GGA-PBEsol gives CrRh6Ru in P4/mmm, no. 123 an elastic constant C13 of 192.8 GPa, an elastic constant C33 of 460.2 GPa, an elastic constant C44 of 220.0 GPa, a maximum atom-resolved spin moment of 1.841 μ_B, a Hill-averaged Poisson ratio of 0.238 and a polycrystalline P-wave velocity of 6.602 km s⁻¹.

r²SCAN predicts that VW2AlC2 in P63/mmc, no. 194 has a calculated band gap Eg of 0.00 eV.

HSE gives Ru6AgCu in C2/m, no. 12 an atomic volume of 13.5 A^3/atom.

SCAN gives TiMoS2Te2 in P-6m2, no. 187 (remark: doubtful: it includes the strain energy of another functional's geometry) an E_form of -0.68 eV/atom.

HSE predicts that Ti2RhAl5 in C2/m has an elastic-constant Debye temperature TD of 510.8 K.

Experiment gives FeVO4 (phase I, P-1) a band gap of 2.1 eV. GGA-PBEsol predicts that FeVO4 in C2/m, no. 12 (remark: not the ground state) has a calculated band gap Eg of 0.00 eV.

GGA-PBEsol gives Ni8In2Sb in C2/m, no. 12 an atomic volume of 13.2 A^3/atom.

OFR2 predicts that Zr4IrPdP2 in Pm, no. 6 (remark: doubtful: it includes the strain energy of another functional's geometry) has an E_form of -1.08 eV/atom.

SevenNet-0 (machine-learned potential) predicts that CaB4O7 in Cmcm, no. 63 (+3.6% (001) biaxial strain, out-of-plane dimension fixed) has an elastic strain energy of 26.18 meV atom⁻¹ and an average in-plane normal stress (+ tensile, − compressive) of 11.55 GPa.

GGA-PBEsol predicts that Y3Cr5O12 in Ia-3d, no. 230 has an elastic constant C44 of 38.52 GPa, a maximum atom-resolved spin moment of 2.613 μ_B, a Hill-averaged Poisson ratio of 0.426, a polycrystalline P-wave velocity of 6.124 km s⁻¹, a polycrystalline shear wave velocity of 2.198 km s⁻¹ and an elastic-constant Debye temperature TD of 329.1 K.

LDA+U gives NiC2N2SeS in Cm, no. 8 (↑↑↓ spin order) a maximum atom-resolved spin moment of 1.379 μ_B.

rVV10 predicts that C6H9N3S2 in P21, no. 4 ((001) in-plane biaxial strain of -3%) has a distance from C to its farthest first-shell neighbor of 1.686 Å and a strain perpendicular to the (001) plane of 0.166 %.

r²SCAN gives Mo3MnIr4 in Cmmm (remark: doubtful) an electronic density of states near the Fermi level (within about 0.2 eV) of 0.727 states/eV per atom, a spin polarisation of the electronic states near the Fermi level of -2.44 % and a maximum atom-resolved spin moment of 3.299 μ_B.

r²SCAN predicts that RhSn2 in I4/mcm, no. 140 ((001) in-plane biaxial strain of -1%) has a strain perpendicular to the (001) plane of 0.858 %.

GGA-PBEsol predicts that Fe4Pt3Mn in Pmmm has an E_form of -0.07 eV/atom.

rev-vdW-DF2 gives InGa7Se5S3 in P3m1, no. 156 an atomic volume of 24.3 A^3/atom.

LAK predicts that MgZr4In5 in P4/mmm, no. 123 has an electronic density of states near the Fermi level (within about 0.2 eV) of 0.488 states/eV per atom.

MACE-MPA-0 (machine-learned potential) predicts that CrNb3C2N2 in P3m1 has a polycrystalline shear modulus in the Voigt-Reuss-Hill approximation of 104.2 GPa, a Hill Young's modulus EH of 279.5 GPa, an elastic constant C11 of 450.8 GPa, an elastic constant C12 of 211.3 GPa, an elastic constant C13 of 190.7 GPa and an elastic constant C33 of 552.1 GPa.

In experiments on AgSbS2 (phase not stated), the formation enthalpy is -103 kJ/mol (298 K, EMF). GGA-PBEsol predicts that alpha-AgSbS2 in C2/c (started as C2) has an E_form of -0.21 eV/atom.

LDA gives Pt2FeNi2Si2 in C2/m, no. 12 (120° spiral spin structure) a magnetic moment per atom of 0.00 μ_B/atom.

HLE17 gives AgZnGaS3 in Cm, no. 8 ((001) in-plane biaxial strain of +1%) (remark: doubtful) a harmonic mean of the directional hole effective masses of 1.401 m_e.

GGA-PBEsol gives Ir5Co in Amm2, no. 38 (parallel spin configuration) an electronic density of states near the Fermi level (within about 0.4 eV) of 1.286 states/eV per atom, a spin polarisation of the electronic states near the Fermi level of 1.82 % and a maximum atom-resolved spin moment of 1.149 μ_B.

Experimentally, MnRh (Pm-3m) has a volume of 14.10 Å³/atom (diffraction). MS-B86bl gives MnRh in Pmma, no. 51 (remark: not the ground state; doubtful) an atomic volume of 12.0 A^3/atom.

r²SCAN predicts that SnGe5Se12 in C2, no. 5 (-1% axial strain in the [100] direction) has an atomic volume of 31.1 A^3/atom.

Measurements on CO2 (Pa-3) find a volume of 14.82 Å³/atom (150 K, diffraction). r2SCAN+D3(BJ) predicts that CO2 in Pbcn has an atomic volume of 14.3 A^3/atom.

MACE-MPA-0 (machine-learned potential) predicts that PdSiP2 in Ima2 has an E_form of -0.24 eV/atom.

GGA-PBEsol gives Sr2MnO3 in C2/c, no. 15 ((001) in-plane biaxial strain of -2%) (remark: not the ground state) a magnetic moment per atom of 0.83 μ_B/atom.

rVV10 predicts that Xe in Im-3m has an atomic volume of 55.5 A^3/atom.

optB88-vdW predicts that wolframite-type FeWO4 ((001) in-plane biaxial strain of +0.75%) has a magnetic moment per atom of 0.67 μ_B/atom.

OFR2 gives VMoWReSe8 in Pmm2, no. 25 an electronic density of states near the Fermi level (within about 0.4 eV) of 0.445 states/eV per atom.

G0W0+BSE predicts that ScGaF6 in R-3, no. 148 has a ground-state direct-exciton binding energy of 2.668 eV, a lowest bright exciton energy of 9.009 eV and a 589 nm refractive index with excitonic contributions included of 1.468.

MACE-MPA-0 (machine-learned potential) predicts that In6GaP7 in R3, no. 146 has a bulk elastic modulus of 70 GPa.